Computed values

diamond cubic Si (Fd-3m) by rSCAN → computed band gap 0.78 eV [experiment: band gap = 1.12 eV (diamond structure)]
Ti₂Mg (No. 194) by PBEsol → density 3.728 g/cm³, mean distance to the nearest neighbour 2.741 Å, lattice constant a 4.660 Å, lattice constant c 5.686 Å, mean distance from the Mg site to its 11 nearest neighbours 2.910 Å
SrSnTe₂ (No. 123) by PBEsol → shear modulus (Hill average) 21.04 GPa, Young's modulus (Hill average) 53.81 GPa, highest zone-centre vibration of the computed cell 150.1 cm⁻¹, Poisson's ratio (Hill average) 0.279, longitudinal speed of sound in a polycrystal 3.484 km/s, transverse speed of sound in a polycrystal 1.930 km/s
Cs2AgSbCl6 double perovskite (Fm-3m) by r²SCAN → hole mass (harmonic mean over directions) 0.406 m_e
D022 TiAl3 (I4/mmm), +0.8% uniaxial strain along [001] by r²SCAN → resistivity times mean free path, ρλ (in the basal plane) 13.79 10⁻¹⁶ Ω m², resistivity times mean free path, ρλ (along c) 15.50 10⁻¹⁶ Ω m², energy relative to the unstrained cell 0.721 meV/atom, uniaxial stress, positive in tension 1.794 GPa
merenskyite (PdTe₂), at a pressure of 1 GPa by r²SCAN → computed band gap 0.00 eV [experiment: PdTe2 (P-3m1) at ambient pressure: band gap = 0 eV (a metal, no gap)]
rock salt NbC (No. 225), at a pressure of 3 GPa by MEAM (force field) → volume 11.8 Å³/atom [experiment: NbC (Fm-3m) at ambient pressure: volume = 11.16 Å³/atom (diffraction)]
CsAu (No. 221), (110) plane strained biaxially by +1.6% by AM05 → energy relative to the unstrained cell 1.770 meV/atom, mean in-plane stress, positive in tension 0.473 GPa